Relaxed structures from a DFT study of interstitial As in ZnS (F-43m)

They can include metastable forms and reference structures, such as a clean host or a free molecule. Learned potentials proposed many of the starting structures, and made any amorphous part.

A periodic cell (AsS27Zn27, net moment 1 μB), relaxed in DD-RSH-CAM:
55
Lattice="-8.0852 0 8.0852 0 8.0852 8.0852 -8.0852 8.0852 0" pbc="T T T"
Zn -5.488 8.16 2.733
Zn -8.055 10.744 2.726
S -4.061 4.035 4.034
S -6.757 6.745 3.985
S -9.45 9.45 4.035
Zn -5.426 5.403 5.344
Zn -7.854 8.4 5.313
Zn -2.694 2.73 5.375
As -8.955 6.441 5.992
S -6.779 4.026 6.688
S -4.05 6.729 6.68
S -12.158 9.461 6.692
S -9.424 12.156 6.701
S -6.612 9.556 6.786
S -10.169 6.367 7.785
Zn -5.432 2.715 8.023
Zn -2.703 5.406 8.044
Zn -13.397 5.419 8.051
Zn -5.345 8.078 8.06
Zn -8.056 10.871 8.059
Zn -8.046 5.274 8.229
Zn -11.018 8.364 8.334
S -6.717 6.745 9.39
S -4.006 9.408 9.42
S -14.845 9.451 9.384
S -9.357 9.484 9.393
S -12.151 12.123 9.364
S -6.67 12.144 9.397
S -9.423 14.808 9.396
S -9.435 3.912 9.516
S -12.283 6.76 9.588
Zn -10.797 5.379 10.749
Zn -5.396 5.394 10.728
Zn -8.082 8.076 10.735
Zn -10.831 10.722 10.663
Zn -5.37 10.763 10.748
Zn -8.069 13.453 10.717
Zn -10.75 16.145 10.766
S -9.379 11.934 11.916
S -9.432 6.731 12.075
S -12.134 9.443 12.101
S -6.695 9.385 12.088
S -14.802 12.138 12.105
S -12.127 14.786 12.075
Zn -10.798 13.244 13.185
Zn -8.073 5.414 13.432
Zn -10.78 8.081 13.422
Zn -8.078 10.724 13.41
Zn -13.412 10.845 13.445
Zn -13.453 16.125 13.449
S -9.429 9.407 14.78
S -12.071 12.125 14.775
S -14.8 14.803 14.803
Zn -8.08 8.072 16.131
Zn -10.76 10.764 16.139

A periodic cell (AsS27Zn27, charge -1), relaxed in DD-RSH-CAM:
55
Lattice="-8.0852 0 8.0852 0 8.0852 8.0852 -8.0852 8.0852 0" pbc="T T T"
Zn -2.648 0.045 2.67
Zn -8.061 5.417 2.708
S -3.982 3.994 4.006
S -6.687 6.677 3.989
S -9.352 9.43 4.034
S -5.178 9.103 5.242
Zn -5.321 5.375 5.345
Zn -8.055 2.68 5.374
Zn -10.723 5.496 5.412
Zn -13.445 8.103 5.385
Zn -7.851 8.199 5.365
Zn -10.72 10.764 5.384
Zn -8.021 13.421 5.408
Zn -5.765 11.119 5.783
S -6.675 4.016 6.703
S -3.941 6.65 6.713
S -9.317 6.798 6.695
S -12.074 9.421 6.737
S -9.433 12.144 6.754
S -7.1 9.533 7.124
Zn -5.314 8.206 7.841
Zn -8.014 5.41 8.041
Zn -16.135 8.092 8.078
Zn -10.699 8.072 8.074
Zn -13.434 10.766 8.082
Zn -5.38 13.428 8.052
Zn -10.754 13.49 8.101
Zn -8.352 10.897 8.383
S -12.013 6.566 9.288
S -6.66 6.805 9.327
S -9.33 3.98 9.351
S -14.762 9.384 9.409
S -4.009 9.43 9.373
S -12.151 12.199 9.405
S -9.398 14.832 9.431
S -6.727 12.149 9.464
S -9.578 9.422 9.605
Zn -13.405 7.902 10.593
Zn -10.694 5.303 10.719
Zn -5.387 5.499 10.739
Zn -8.04 8.071 10.714
Zn -5.359 10.761 10.742
Zn -16.086 10.753 10.761
Zn -10.856 11.044 10.893
As -11.714 9.073 11.762
S -9.246 6.558 12.032
S -6.711 9.419 12.1
S -14.779 12.175 12.068
S -12.086 14.867 12.109
S -9.371 12.207 12.183
Zn -10.548 7.878 13.438
S -9.377 9.382 14.788
S -12.049 12.177 14.808
S -14.786 14.81 14.813
Zn -10.738 10.751 16.103

A periodic cell (AsS27Zn27, charge -2, net moment 1 μB), relaxed in DD-RSH-CAM:
55
Lattice="-8.0852 0 8.0852 0 8.0852 8.0852 -8.0852 8.0852 0" pbc="T T T"
Zn -2.626 0.065 2.646
Zn -8.057 5.426 2.699
S -3.967 3.991 3.992
S -6.674 6.672 3.983
S -9.325 9.453 4.009
Zn -5.322 0.034 5.349
Zn -5.31 5.365 5.336
Zn -7.8 8.243 5.339
Zn -10.694 5.476 5.38
S -5.394 9.249 5.424
Zn -10.698 10.766 5.379
Zn -6.074 11.282 6.097
S -6.664 4.006 6.693
S -3.946 6.663 6.698
S -9.323 6.776 6.66
S -12.042 9.415 6.725
S -9.451 12.157 6.756
S -7.344 9.259 7.362
Zn -5.303 8.258 7.795
Zn -8.001 5.435 8.028
Zn -16.103 8.107 8.049
Zn -2.671 5.422 8.09
Zn -10.671 8.047 8.074
Zn -13.412 10.758 8.069
Zn -8.376 10.937 8.401
S -9.319 4.003 9.346
S -12.041 6.54 9.256
S -6.63 6.782 9.339
S -3.983 9.454 9.345
S -14.736 9.374 9.397
S -12.115 12.18 9.387
S -9.377 14.847 9.405
S -6.728 12.158 9.475
S -9.632 9.42 9.666
Zn -13.368 7.884 10.594
Zn -10.679 5.335 10.714
Zn -5.358 5.481 10.714
Zn -8.043 8.042 10.699
Zn -16.049 10.784 10.727
Zn -5.352 10.765 10.72
Zn -10.9 10.995 10.929
As -11.916 9.163 11.955
S -14.682 12.126 11.984
S -9.215 6.533 12.078
S -6.697 9.416 12.07
S -9.354 12.182 12.141
S -12.049 14.874 12.075
Zn -10.556 7.873 13.4
Zn -8.043 10.757 13.439
Zn -15.965 13.323 13.519
S -11.965 12.133 14.715
S -9.365 9.373 14.768
S -14.75 14.873 14.783
Zn -13.482 13.335 16.006
Zn -10.7 10.787 16.072

A periodic cell (AsS27Zn27, net moment 1 μB), relaxed in DD-RSH-CAM:
55
Lattice="-8.0852 0 8.0852 0 8.0852 8.0852 -8.0852 8.0852 0" pbc="T T T"
Zn -2.663 0.027 2.688
Zn -5.372 2.694 2.676
Zn -8.007 5.455 2.687
Zn -8.034 10.739 2.706
S -4.019 4.018 4.035
S -6.667 6.727 4.021
S -9.386 9.418 4.056
S -4.776 9.068 5.072
Zn -5.378 0.018 5.383
Zn -8.031 2.688 5.394
Zn -5.354 5.373 5.39
Zn -10.73 5.484 5.398
Zn -7.985 8.112 5.387
Zn -10.754 10.771 5.385
Zn -2.645 7.98 5.553
Zn -5.598 11.059 5.671
S -9.345 6.758 6.739
S -12.098 9.421 6.734
S -9.435 12.152 6.721
S -6.685 4.013 6.755
S -4.032 6.623 6.843
S -6.869 9.459 6.917
Zn -5.42 13.415 7.998
Zn -8.069 0.011 8.067
Zn -10.754 2.688 8.081
Zn -8.044 5.373 8.086
Zn -10.746 8.066 8.059
Zn -5.391 8.081 8.088
Zn -13.424 10.757 8.104
Zn -8.159 10.857 8.147
Zn -10.733 13.455 8.136
S -12.055 6.541 9.252
S -9.365 3.997 9.43
S -14.794 9.397 9.417
S -9.428 9.445 9.401
S -4.023 9.43 9.415
S -6.725 12.138 9.435
S -12.126 12.16 9.448
S -9.396 14.839 9.439
S -6.74 6.736 9.456
Zn -13.468 7.852 10.53
Zn -10.753 5.334 10.747
Zn -10.532 11.114 10.722
Zn -5.372 5.432 10.796
Zn -8.103 8.105 10.766
As -11.603 9.14 11.389
S -9.454 6.725 12.107
S -6.726 9.428 12.105
S -14.83 12.165 12.118
S -12.099 14.852 12.125
S -9.289 12.258 12.205
Zn -8.106 5.417 13.446
S -9.398 9.44 14.813
S -12.026 12.177 14.816
S -14.823 14.822 14.789

A periodic cell (AsS27Zn27, charge -3), relaxed in DD-RSH-CAM with forces of up to 0.12 eV/Å left:
55
Lattice="-8.0852 0 8.0852 0 8.0852 8.0852 -8.0852 8.0852 0" pbc="T T T"
Zn -8.122 10.652 2.692
Zn -2.744 5.306 2.752
Zn -5.392 8.116 2.773
S -9.226 9.222 3.986
S -4.094 0.975 4.08
S -4.072 4.046 4.071
S -6.712 6.676 4.064
Zn -10.879 10.463 5.334
Zn -5.393 5.321 5.391
Zn -2.768 8.12 5.4
Zn -8.205 13.371 5.434
Zn -7.927 8.122 5.461
Zn -10.566 5.327 5.609
S -6.631 9.568 6.621
S -4.064 6.673 6.71
S -9.531 11.933 6.699
S -6.763 3.982 6.772
S -9.338 6.792 6.834
S -12.225 9.251 7.032
Zn -5.472 8.118 7.913
Zn -8.034 10.695 8.03
Zn -10.8 13.368 8.018
Zn -8.112 5.324 8.119
Zn -13.527 10.689 8.127
Zn -2.679 10.654 8.137
Zn -8.135 16.044 8.142
Zn -10.794 8.007 8.227
Zn -5.43 13.367 8.213
S -3.993 9.214 9.209
S -6.831 6.793 9.346
S -14.866 9.333 9.44
S -9.437 9.428 9.44
S -12.178 12.067 9.362
S -9.426 14.621 9.433
S -9.451 3.98 9.466
S -12.171 6.675 9.54
S -6.696 11.921 9.534
Zn -5.612 5.323 10.574
Zn -8.224 8.01 10.802
Zn -10.751 10.829 10.755
Zn -8.014 13.363 10.801
Zn -5.343 10.45 10.877
Zn -10.878 15.834 10.853
S -15.029 12.115 12.046
S -12.139 9.548 12.144
S -9.536 6.677 12.179
S -7.032 9.243 12.243
S -9.357 12.066 12.185
As -12.223 14.133 12.227
Zn -12.897 11.725 12.908
Zn -8.123 10.69 13.535
Zn -13.486 15.855 13.508
S -9.432 9.335 14.877
S -14.933 14.628 14.941
S -12.033 12.119 15.041

A periodic cell (AsS27Zn27, charge +2, net moment 1 μB), relaxed in HSE06 with forces of up to 0.11 eV/Å left:
55
Lattice="-8.0852 0 8.0852 0 8.0852 8.0852 -8.0852 8.0852 0" pbc="T T T"
As -7.518 7.47 0.463
Zn -5.338 2.806 2.693
Zn -8.013 5.346 2.758
Zn -10.938 8.142 2.965
S -3.937 4.089 4.021
S -6.695 6.768 4.031
S -9.394 9.438 4.044
Zn -5.292 0.191 5.328
Zn -7.98 2.762 5.337
Zn -5.342 5.399 5.324
Zn -10.748 5.415 5.378
Zn -8.052 8.094 5.398
Zn -10.668 10.86 5.382
S -6.686 4.092 6.706
S -9.4 6.744 6.712
S -6.717 9.445 6.728
S -12.011 9.488 6.704
S -3.954 6.776 6.772
S -9.363 12.192 6.772
Zn -5.343 2.706 7.947
Zn -10.745 2.846 8.021
Zn -13.322 5.369 8.092
Zn -8.044 5.437 8.056
Zn -10.702 8.117 8.063
Zn -5.422 8.117 8.079
Zn -8.036 10.793 8.087
Zn -10.909 13.243 8.109
Zn -2.198 8.002 8.175
S -9.377 4.067 9.395
S -12.038 6.763 9.41
S -6.706 6.756 9.414
S -14.725 9.424 9.367
S -3.957 9.435 9.399
S -9.387 9.465 9.42
S -6.686 12.173 9.398
S -12.237 12.017 9.475
S -9.872 14.545 9.8
Zn -8.033 8.129 10.74
Zn -8.117 2.704 10.754
Zn -10.685 5.441 10.755
Zn -5.43 5.388 10.771
Zn -13.371 8.064 10.787
Zn -10.749 10.777 10.767
S -9.361 6.788 12.113
S -12.134 9.464 12.104
S -6.681 9.496 12.067
S -14.848 12.105 12.114
S -9.427 12.103 12.144
S -12.237 14.777 12.21
Zn -10.753 8.149 13.336
Zn -8.062 5.426 13.449
Zn -13.489 10.789 13.455
S -14.588 14.852 14.715
S -9.455 9.494 14.763
S -12.117 12.13 14.76

A periodic cell (AsS27Zn27, charge +1), relaxed in HSE06:
55
Lattice="-8.0852 0 8.0852 0 8.0852 8.0852 -8.0852 8.0852 0" pbc="T T T"
Zn -2.671 2.681 0.026
Zn -8.075 8.074 0.004
Zn -5.365 2.68 2.714
Zn -10.747 8.088 2.724
Zn -5.399 8.085 2.733
S -9.667 9.926 3.792
S -4.098 4.125 4.028
S -6.677 6.506 4.038
As -8.75 7.172 4.812
Zn -13.458 8.066 5.394
Zn -2.672 8.074 5.403
Zn -8.161 9.329 5.393
Zn -2.826 2.88 5.454
Zn -5.349 5.334 5.524
S -12.064 9.391 6.728
S -6.688 3.929 6.762
S -9.499 6.435 6.841
S -4.022 6.742 6.771
S -9.422 12.166 6.767
S -6.587 9.67 6.883
Zn -7.92 5.307 8.127
Zn -13.468 5.415 8.1
Zn -10.752 8.056 8.094
Zn -5.355 8.084 8.106
Zn -13.408 10.699 8.116
Zn -10.767 13.505 8.133
Zn -8.101 10.88 8.182
S -9.434 4.117 9.376
S -6.688 6.735 9.432
S -9.388 9.38 9.408
S -12.084 12.083 9.436
S -12.126 6.759 9.454
S -14.813 9.401 9.465
S -4.02 9.42 9.454
S -6.679 12.122 9.456
S -9.393 14.818 9.466
Zn -7.993 2.873 10.638
Zn -8.125 13.342 10.734
Zn -10.766 5.421 10.785
Zn -8.054 8.069 10.791
Zn -10.781 10.68 10.755
Zn -13.406 13.489 10.757
S -9.41 6.731 12.135
S -6.698 9.4 12.129
S -9.435 11.993 12.115
S -14.773 12.172 12.117
S -12.098 14.801 12.149
S -12.135 9.394 12.158
Zn -13.388 10.869 13.443
Zn -10.863 13.291 13.411
Zn -8.071 10.711 13.481
Zn -16.146 13.498 13.481
S -14.8 14.823 14.836
S -9.429 9.407 14.85
S -12.126 12.104 14.886

A periodic cell (AsS27Zn27, charge +2, net moment 1 μB), relaxed in DD-RSH-CAM with forces of up to 0.12 eV/Å left:
55
Lattice="-8.0852 0 8.0852 0 8.0852 8.0852 -8.0852 8.0852 0" pbc="T T T"
As -7.553 7.472 0.461
Zn -5.314 2.804 2.679
Zn -8.004 5.338 2.765
Zn -10.943 8.125 2.985
S -3.926 4.088 4.02
S -6.686 6.769 4.032
S -9.386 9.433 4.04
Zn -5.302 0.194 5.338
Zn -7.966 2.756 5.34
Zn -5.32 5.407 5.326
Zn -10.748 5.405 5.377
Zn -8.047 8.089 5.397
Zn -10.653 10.859 5.383
S -6.676 4.103 6.7
S -9.405 6.743 6.707
S -6.714 9.442 6.731
S -12.004 9.494 6.7
S -3.926 6.781 6.781
S -9.354 12.201 6.779
Zn -5.357 2.694 7.945
Zn -10.736 2.85 8.005
Zn -8.041 5.441 8.048
Zn -13.334 5.384 8.082
Zn -10.698 8.123 8.059
Zn -5.414 8.113 8.082
Zn -8.03 10.794 8.091
Zn -10.912 13.222 8.127
Zn -2.23 7.994 8.182
S -14.755 9.404 9.344
S -9.377 4.074 9.391
S -12.045 6.773 9.402
S -6.706 6.754 9.416
S -3.93 9.425 9.391
S -9.39 9.47 9.422
S -6.677 12.174 9.396
S -12.255 11.996 9.484
S -9.875 14.527 9.821
Zn -8.121 2.699 10.74
Zn -10.688 5.453 10.743
Zn -8.03 8.137 10.738
Zn -5.437 5.381 10.776
Zn -13.385 8.073 10.774
Zn -10.75 10.777 10.776
S -9.361 6.793 12.108
S -12.144 9.469 12.103
S -6.67 9.505 12.053
S -14.868 12.107 12.111
S -9.414 12.096 12.15
S -12.257 14.767 12.229
Zn -10.742 8.167 13.332
Zn -13.501 10.793 13.45
Zn -8.065 5.439 13.452
S -14.614 14.878 14.732
S -9.427 9.488 14.771
S -12.126 12.132 14.754

A periodic cell (AsS27Zn27, charge +1), relaxed in DD-RSH-CAM:
55
Lattice="-8.0852 0 8.0852 0 8.0852 8.0852 -8.0852 8.0852 0" pbc="T T T"
Zn -2.673 2.681 0.029
Zn -5.365 2.678 2.713
Zn -10.744 8.081 2.728
Zn -5.412 8.081 2.746
S -9.693 9.954 3.761
S -4.118 4.149 4.02
S -6.702 6.53 4.072
As -8.765 7.205 4.819
Zn -2.848 2.891 5.439
Zn -2.67 8.068 5.406
Zn -8.193 9.393 5.389
Zn -5.357 5.341 5.538
S -12.053 9.379 6.716
S -6.679 3.91 6.765
S -9.479 6.432 6.827
S -4.015 6.737 6.778
S -9.415 12.146 6.761
S -6.587 9.661 6.882
Zn -7.898 5.305 8.12
Zn -13.467 5.42 8.103
Zn -10.741 8.041 8.086
Zn -5.35 8.083 8.106
Zn -13.394 10.676 8.116
Zn -10.757 13.49 8.133
Zn -8.078 16.156 8.088
Zn -8.086 10.877 8.195
S -9.438 4.138 9.359
S -6.678 6.732 9.435
S -9.381 9.369 9.405
S -12.079 12.072 9.436
S -12.131 6.771 9.456
S -14.817 9.397 9.465
S -4.02 9.42 9.456
S -6.679 12.137 9.466
S -9.393 14.814 9.465
Zn -7.999 2.882 10.619
Zn -10.768 5.426 10.782
Zn -8.049 8.059 10.794
Zn -10.776 10.665 10.752
Zn -8.128 13.353 10.753
Zn -13.402 13.476 10.759
S -9.409 6.728 12.137
S -6.698 9.399 12.127
S -9.435 11.987 12.113
S -14.774 12.159 12.118
S -12.1 14.795 12.148
S -12.134 9.389 12.161
Zn -10.855 13.289 13.406
Zn -8.071 10.707 13.481
Zn -13.38 10.862 13.452
Zn -16.144 13.49 13.48
Zn -13.461 16.144 13.475
S -14.804 14.823 14.835
S -9.431 9.409 14.852
S -12.124 12.112 14.891

A periodic cell (AsS27Zn27, charge +2, atomic moments summing to 0.7 μB), relaxed in r2SCAN:
55
Lattice="-8.0852 0 8.0852 0 8.0852 8.0852 -8.0852 8.0852 0" pbc="T T T"
As -0.646 0.968 0.688
Zn -2.751 0.033 2.748
Zn -5.339 2.699 2.667
Zn -5.367 8.05 2.699
Zn -8.026 5.216 2.835
S -4.028 4.067 4.007
S -6.759 6.745 3.999
S -9.397 9.435 4.009
Zn -5.34 0.098 5.333
Zn -2.679 2.713 5.322
Zn -7.926 2.777 5.323
Zn -5.356 5.45 5.328
Zn -10.755 5.42 5.383
Zn -2.719 8.025 5.353
Zn -8.081 8.102 5.388
Zn -5.388 10.759 5.39
S -6.702 4.13 6.694
S -4.026 6.736 6.744
S -9.424 6.752 6.713
S -12.08 9.449 6.694
S -6.726 9.425 6.719
S -9.409 12.107 6.703
Zn -5.313 2.791 7.91
Zn -2.846 5.209 7.994
Zn -10.86 2.846 8.111
Zn -13.382 5.342 8.095
Zn -8.066 5.462 8.064
Zn -10.751 8.11 8.055
Zn -5.398 8.1 8.073
Zn -8.067 10.764 8.068
Zn -8.143 14.821 8.143
S -9.434 4.137 9.422
S -12.123 6.769 9.397
S -6.717 6.752 9.423
S -9.42 9.437 9.409
S -4.011 9.425 9.39
S -14.722 9.627 9.408
S -12.18 12.049 9.45
S -6.713 12.114 9.41
S -9.679 14.389 9.652
Zn -5.377 5.427 10.748
Zn -8.071 8.112 10.738
Zn -10.791 5.468 10.785
Zn -10.763 10.755 10.76
Zn -8.13 2.883 10.874
S -9.396 6.764 12.118
S -12.124 9.414 12.125
S -6.708 9.443 12.077
S -14.756 12.144 12.13
S -12.136 14.821 12.14
S -9.455 12.044 12.185
Zn -8.093 5.346 13.385
S -9.393 9.582 14.746
S -14.704 14.695 14.708
S -12.125 12.136 14.766
